Formula, Space group, observed, Method, Volume [Å³/atom]
tetragonal ZnNd2BaO5, "I4/mcm, tetragonal", volume 14.72 Å³/atom (diffraction), DFT-PBE, 15.1
tetragonal Ti2Sm2O5S2, "I4/mmm, tetragonal", volume 15.22 Å³/atom (diffraction), optB86b-vdW, 15.3
cubic cobalt diselenide, "Pa-3, cubic", volume 16.76 Å³/atom (diffraction), vdW-DF3-opt2, 16.2
C15 Al2Ca, "Fd-3m, cubic", volume 21.49 Å³/atom (diffraction), PBE+D3, 20.6
monoclinic RhSi (rhodium silicide), "P2_1/c, monoclinic", volume 13.04 Å³/atom (diffraction), vdW-DF2, 14.9
rock salt lead(II) telluride, -, "volume 33.61 Å³/atom (298 K, diffraction)", HSE06+D3, 32.7
monoclinic KAsSe2, "Cc, monoclinic", KAsSe2 (P1): volume 30.79 Å³/atom (diffraction), DFT-HSE06, 33.5
tetragonal Pb2RbBr5, "I4/mcm, tetragonal", volume 32.05 Å³/atom (diffraction), PBE0, 34.4
SrO2, I4/mmm, volume 13.76 Å³/atom (diffraction), optB86b-vdW, 13.9
hexagonal RbScSe2O6, "P6_3mc, hexagonal", "volume 16.57 Å³/atom (298 K, diffraction)", AM05, 17.4
α-thorium dicarbide, "C2/c, monoclinic", volume 14.69 Å³/atom (diffraction), vdW-DF-cx, 15.2
L12 trinickel aluminide, -, -, B3LYP, 11.4
Ag7AsS6, P213, volume 20.52 Å³/atom (diffraction), r2SCANh, 20.8
ZnO (zinc(II) oxide), -, "volume 11.90 Å³/atom (298 K, diffraction)", BLYP, 12.7
huntite-type gadolinium iron borate, -, "volume 9.87 Å³/atom (297 K, diffraction)", B3LYP, 10.2
cubic Na2WO4 (disodium tungstate), "Fd-3m, cubic", "volume 13.59 Å³/atom (298 K, diffraction)", "PET-MAD (a learned potential that was trained on r2SCAN), at its own relaxed structure and not DFT's", 13.3